tetragonal MgScNO (No. 123), at a pressure of 12 GPa; PET-OMat-S+D3(BJ) (machine-learned potential); volume 9.9 Å³/atom
LaCo2PbSi (I4mm); hybrid DFT (HSE06); volume 18.6 Å³/atom
orthorhombic ordered Mg0.75Hg0.25S (No. 65); PET-OMat-S (machine-learned potential); volume 19.0 Å³/atom
monoclinic Zn2CdC3N6 (No. 12); DFT-PBEsol; volume 11.3 Å³/atom
Cu2O (P43212); SevenNet-0 (machine-learned potential); volume 12.7 Å³/atom [measured: Cu2O (Pn-3m): volume = 12.97 Å³/atom (diffraction)]
cubic Rh3Ru (No. 221); DFT (r2SCAN); volume 13.7 Å³/atom
rhombohedral ordered In0.25Ga0.25Al0.5P (No. 160); SevenNet-0 (machine-learned potential); volume 22.1 Å³/atom
rhombohedral ordered ZnSe0.5Te0.5 (No. 160); rVV10; volume 30.3 Å³/atom